First-principles data

NbOsB (Pmma) by r2SCAN → calculated band gap 0.00 eV
cubic RuBe₃ (Pm3̄m) by r2SCAN → calculated band gap 0.00 eV
tetragonal LiZnPS₄ (I4̄) by r2SCAN → calculated band gap 3.08 eV; vs observed: optical gap 3.38 eV (at an unstated temperature)
cubic RbSbF₆ (Fm3̄m) by GW (G0W0@r2SCAN) → calculated band gap 11.45 eV
orthorhombic Sr₃P₂ (Pnma) by HSE06 → calculated band gap 1.29 eV
triclinic Cs₃SbS₂F₄ (P1) by DD-r2SCANH with spin-orbit coupling → calculated band gap 4.24 eV
orthorhombic Sr₂La₂Fe₄O₁₁ (Amm2) by PBE+U → calculated band gap 1.64 eV
AgAuBr4 (C2/c) by HSE06 → calculated band gap 1.34 eV